1. Cu2GeSSe2 [Cmc2_1], +2.4% (010) biaxial strain: mBJ calculated smallest direct gap 0.333 eV
2. V6Sn2O [Fm-3m]: PET-OMat-S (machine-learned potential) (remark: doubtful: the cell is unstable against strain in DFT) bulk modulus 101 GPa
3. BaPb4SnS6 [C2/m]: PET-MAD-S 1.6 (machine-learned potential) formation energy -0.95 eV per atom
4. Mg2GeO4 (magnesium orthogermanate) [Imma]: PET-OMat-S (machine-learned potential) volume 10.7 Å³ per atom [measured: Mg2GeO4 (Fd-3m): volume 10.01 Å³/atom (diffraction)]
5. Sr4Zr3PbO12 [Im-3m]: MACE-MPA-0 (machine-learned potential) shear modulus (Hill average) 77.79 GPa, Young's modulus (Hill average) 197.5 GPa, elastic constant C11 280.8 GPa, elastic constant C12 73.72 GPa, elastic constant C44 64.15 GPa, Poisson's ratio (Hill average) 0.269
6. Hf2TiMnAl3 [P6mm], +2% uniaxial strain parallel to [11-20]: r2SCAN (remark: doubtful) lowest optical phonon at the zone centre (negative if imaginary) 105.3 cm⁻¹
7. half-Heusler TaIrGe, lattice fixed to that of TaIrSi: mTASK calculated smallest direct gap 2.392 eV
8. Nb4Rh4Sn3Sb [P-43m], +1% biaxial strain in the (111) plane: PET-OMat-S (machine-learned potential) volume 20.1 Å³ per atom
9. CaB2Se4 [Cccm]: PBEsol lowest optical phonon at the zone centre (negative if imaginary) 55.32 cm⁻¹, mean electronic relative permittivity 6.655, long-wavelength refractive index (mean over directions) 2.580
10. WMoRu5Ir [Amm2]: SevenNet-0 (machine-learned potential) shear modulus (Hill average) 70.47 GPa, Young's modulus (Hill average) 196.8 GPa, Poisson's ratio (Hill average) 0.396, longitudinal speed of sound in a polycrystal 5.399 km/s, transverse speed of sound in a polycrystal 2.240 km/s, elastic Debye temperature 309.8 K
11. Nb5MoSn2 [P-4m2]: LDA (remark: doubtful: it includes the strain energy of another functional's geometry) formation energy -0.20 eV per atom
12. B2S3 (boron trisulfide) [Cmc2_1], +1% uniaxial strain parallel to [100]: r2SCAN static dielectric constant 7.9
13. Ti4CO [P2/m], lattice fixed to that of Zr4CO: PBEsol lowest optical phonon at the zone centre (negative if imaginary) 107.1 cm⁻¹
14. Ga3P2As [P3m1], -2.25% (0001) biaxial strain: MS2 energy relative to the unstrained cell 13.81 meV/atom, mean in-plane stress, positive in tension -4.676 GPa
15. CaMg5Se6 [C2/m], -1% biaxial strain in the (100) plane: HSE06 calculated band gap 3.03 eV
16. OsNi5 [Cmmm]: PBEsol formation energy 0.08 eV per atom
17. BaGa6 [P4/mmm]: LDA calculated band gap 0.00 eV
18. ZnGa2GeN4 [I-42m], +4.5% (001) biaxial strain: r2SCAN lattice constant a 4.735 Å, lattice constant c 8.409 Å, density 5.874 g/cm³, mean distance to the nearest neighbour 1.930 Å, shortest distance from N to its first shell of neighbours 1.881 Å, longest distance from N to its first shell of neighbours 2.079 Å
19. HfTaNi4Si4 [Cmmm]: PBEsol longitudinal speed of sound in a polycrystal 5.881 km/s, transverse speed of sound in a polycrystal 3.031 km/s, elastic Debye temperature 431.0 K
20. Ca4As2ClBr [P2/m]: HSE12s mean electron effective mass 0.33 electron masses
21. RbCsNa2SeS [Imm2]: r2SCAN formation energy -1.30 eV per atom
22. La2ScSn2 [Immm], lattice fixed to that of La2ScGe2: PBEsol resistivity at 300 K 53.1 μΩ cm
23. HfSn2SSe5 [P3m1]: rVV10 formation energy -0.68 eV per atom
24. GaB2 [P6/mmm]: r2SCAN (remark: without LO-TO splitting) highest zone-center phonon frequency 897 cm⁻¹
25. Rb2Na2Mg3ZnAs4 [Fmm2]: rev-vdW-DF2 (remark: doubtful: it includes the strain energy of another functional's geometry) formation energy -0.55 eV per atom
26. ZrTa2C [Cmmm]: PET-OMat-S (machine-learned potential) volume 16.4 Å³ per atom
27. HfNbFe [Imma]: r2SCAN formation energy 0.03 eV per atom
28. Cu7In [Fm-3m]: PBEsol resistivity at 300 K 3.8 μΩ cm
29. Ta2AgPdAl2 [C2/m], lattice fixed to that of Ta2CuPdAl2: r2SCAN lowest optical phonon at the zone centre (negative if imaginary) 70.19 cm⁻¹
30. TaB2F8 [C2/m], lattice fixed to that of VB2F8: HSE06+D3(BJ) calculated band gap 0.00 eV
31. Hf3NbCN2 [I4mm]: MACE-MPA-0 (machine-learned potential) volume 13.2 Å³ per atom
32. SrRh2Zn [R-3m]: vdW-DF-cx lowest optical phonon at the zone centre (negative if imaginary) 66.55 cm⁻¹